Simulation summary

Crystal & Symmetry & Case & Theory & Calculated E_gap [eV] & measured \\
\hline
Au8In & I4/mmm & -1.5% uniaxial strain along [110] & PBEsol & 0.0 & - \\
orthorhombic In4PAsSb2 & No. 39 & 1.5 GPa & HSE06 & 0.5 & - \\
rhombohedral Mg4PdHg2 & No. 166 & at the lattice parameters of Mg4PdZn2 & HSE06 & 0.0 & - \\
La2LuScO6 & P-6m2 & - & HSE06 & 3.0 & - \\
monoclinic In3Al2As5 & No. 12 & - & WC & 0.0 & - \\
cubic CH4 & No. 217 & - & HSE06+D3 & 9.5 & - \\
orthorhombic Cu2CoS3 & No. 59 & uniaxial [001] strain of +1% & r2SCAN-L & 0.0 & - \\
orthorhombic Pb3O4 & No. 55 & - & HSE06 & 2.0 & Pb3O4 (P42/mbc): band gap = 2.1 eV (powder, optical) \\
tetragonal ZrNi5Ag2 & No. 139 & - & r2SCAN & 0.0 & - \\
orthorhombic CdSr2RhO5 & No. 71 & (001) in-plane biaxial strain of -2.25% & PBEsol+DMFT & 0.0 & - \\
monoclinic Pb3SSe2 & No. 12 & ordered Immm structure & MS0 & 0.5 & - \\
anti-ThCr2Si2-type Gd2BiO2 & - & (001) in-plane biaxial strain of -2% & HSE12s & 0.0 & - \\